At the HSE06+D3 level, C4H5N3O2 (space group No. 1) shows a lattice constant a of 4.015 Å, a lattice constant b of 5.691 Å, a lattice constant c of 6.071 Å, a density of 1.576 g/cm³, a mean distance to the nearest neighbour of 1.169 Å and a shortest distance from C to its first shell of neighbours of 1.079 Å. Experiment gives it a = 3.898, b = 5.723, c = 6.267 Å (single crystal, 104.8 K, single-crystal X-ray diffraction, on the paper's own axes). According to r²SCAN, In2Ga3As2Bi3 (space group No. 44) (-1.5% isotropic strain within the (001) plane) has a lattice constant a of 4.338 Å, a lattice constant b of 4.348 Å, a lattice constant c of 31.87 Å, a density of 6.717 g/cm³, a mean distance to the nearest neighbour of 2.652 Å and a shortest distance from In to its first shell of neighbours of 2.659 Å. At the r²SCAN level, Ru2Mo (space group No. 12) (+1% [100] uniaxial strain) shows a lattice constant a of 10.07 Å, a lattice constant b of 2.721 Å, a lattice constant c of 6.444 Å, a density of 11.57 g/cm³, a mean distance to the nearest neighbour of 2.641 Å and a shortest distance from Ru to its first shell of neighbours of 2.630 Å. According to r2SCAN+D3(BJ), PtN2O2 (space group No. 166) has a lattice constant a of 3.145 Å, a density of 6.299 g/cm³, a mean distance to the nearest neighbour of 1.665 Å, a shortest distance from Pt to its first shell of neighbours of 2.038 Å and a longest distance from Pt to its first shell of neighbours of 2.038 Å. At the r²SCAN level, stibivanite (Sb2VO5) (space group C2/c) (no spin) shows a lattice constant a of 18.06 Å, a lattice constant b of 4.830 Å, a lattice constant c of 5.400 Å, a density of 5.300 g/cm³ and a mean distance to the nearest neighbour of 1.893 Å. As measured, Sb2VO5 (stibivanite-2M, C2/c) has a density of 5.26 g/cm³ (calculated from X-ray cell). As measured, Sb2VO5 (C2/c) has a = 18.03, b = 4.8, c = 5.497 Å (on the paper's own axes). According to r²SCAN, ordered Ga0.625Al0.375As (space group No. 160) has a lattice constant a of 4.011 Å, a lattice constant c of 78.55 Å, a density of 4.684 g/cm³, a mean distance to the nearest neighbour of 2.454 Å, a shortest distance from As to its first shell of neighbours of 2.451 Å and a longest distance from As to its first shell of neighbours of 2.460 Å. According to HSE06+D3, GeCl3F3Si (space group C2/m) (at 3 GPa) has a lattice constant a of 12.51 Å, a lattice constant b of 9.103 Å, a lattice constant c of 5.651 Å, a density of 2.731 g/cm³, a mean distance to the nearest neighbour of 1.853 Å and a shortest distance from Si to its first shell of neighbours of 1.992 Å. According to r²SCAN, Ba2BiVN4 (space group P4mm) (at 4 GPa) has a lattice constant a of 4.026 Å, a lattice constant c of 8.536 Å, a density of 7.088 g/cm³, a mean distance to the nearest neighbour of 2.200 Å, a shortest distance from Bi to its first shell of neighbours of 2.264 Å and a longest distance from Bi to its first shell of neighbours of 2.376 Å. At the r2SCAN+rVV10 level, SnNb3S5Se3 (space group No. 156) (at a pressure of 1.5 GPa) shows a lattice constant a of 3.494 Å, a lattice constant c of 23.53 Å, a density of 5.304 g/cm³, a mean distance to the nearest neighbour of 2.536 Å, a shortest distance from S to its first shell of neighbours of 2.485 Å and a longest distance from S to its first shell of neighbours of 2.496 Å. At the r²SCAN level, GaMo2C MAX phase (-2.4% [0001] uniaxial strain) shows a lattice constant a of 3.096 Å, a lattice constant c of 12.76 Å, a density of 8.579 g/cm³, a mean distance to the nearest neighbour of 2.269 Å, a shortest distance from Ga to its first shell of neighbours of 2.724 Å and a longest distance from Ga to its first shell of neighbours of 3.096 Å. Measurements on unstrained GaMo2C (P63/mmc) find a = 3.01, c = 13.18 Å (powder) and a density of 8.79 g/cm³ (theoretical density from lattice parameters). According to GGA-PBEsol, In2ScKBr6 (space group No. 146) has a lattice constant a of 7.848 Å, a lattice constant c of 19.43 Å, a density of 3.812 g/cm³, a mean distance to the nearest neighbour of 2.801 Å, a shortest distance from Sc to its first shell of neighbours of 2.624 Å and a longest distance from Sc to its first shell of neighbours of 2.663 Å. At the r²SCAN level, Si3GeSn2 (space group P3m1) (-3% biaxial strain in the (0001) plane) shows a lattice constant a of 3.978 Å, a lattice constant c of 20.88 Å, a density of 4.577 g/cm³, a mean distance to the nearest neighbour of 2.443 Å, a shortest distance from Sn to its first shell of neighbours of 2.507 Å and a longest distance from Sn to its first shell of neighbours of 2.814 Å. According to HSE06+D3, chlorine (Cl) (space group No. 61) (at a pressure of 2 GPa) has a lattice constant a of 7.019 Å, a lattice constant b of 7.022 Å, a lattice constant c of 8.323 Å, a density of 2.296 g/cm³, a mean distance to the nearest neighbour of 1.967 Å and a shortest distance from Cl to its first shell of neighbours of 1.967 Å. Experimentally, Cl2 (solid, Cmce) at ambient pressure has a density of 2.038 g/cm³ (solid at melting point). According to GGA-PBEsol, ZnFe2RuC (space group No. 123) (+3.6% [001] uniaxial strain) has a lattice constant a of 3.739 Å, a lattice constant c of 4.110 Å, a density of 8.385 g/cm³, a mean distance to the nearest neighbour of 2.062 Å, a shortest distance from C to its first shell of neighbours of 1.870 Å and a longest distance from C to its first shell of neighbours of 2.055 Å. According to r²SCAN, PbHf3O (space group No. 63) has a lattice constant a of 3.264 Å, a lattice constant b of 11.61 Å, a lattice constant c of 9.531 Å, a density of 13.95 g/cm³, a mean distance to the nearest neighbour of 2.404 Å and a shortest distance from Hf to its first shell of neighbours of 2.210 Å. At the GGA-PBEsol level, ordered PbSnSe0.5Te0.75S0.75 (space group No. 6) shows a lattice constant a of 7.506 Å, a lattice constant b of 4.295 Å, a lattice constant c of 14.58 Å, a density of 6.948 g/cm³, a mean distance to the nearest neighbour of 2.866 Å and a β of the conventional cell of 99.39 °.